First-principles data

As1 Cr1 Ni1 (P6̄2m), +6.75% shear strain between [11-20] and [1-100] | DFT (r2SCAN) | magnetic moment per atom: 1.04 μ_B/atom [observed: unstrained As1 Cr1 Ni1 (P-62m): saturation moment per atom 0.3713 μB (powder, 4.2 K, SQUID magnetometry)]
Al1 N7 Sc6 (R3̄m) | DFT-PBEsol | volumetric mass density: 4.361 g cm⁻³ | mean nearest-neighbour distance: 2.200 angstrom | unit-cell parameter a: 3.124 angstrom | cell parameter along the c axis: 53.38 angstrom | average of the 6 shortest interatomic distances from the Al site: 2.125 angstrom
ordered Hf₀.₅Zr₀.₅Se₂ (P2₁/m), -3% uniaxial strain along [100] | optB88-vdW | electron effective mass m*: 0.39 m0
Ba3 Eu1 Si8 (Cmmm) | DFT-PBEsol | magnetic moment per atom: 0.57 μ_B/atom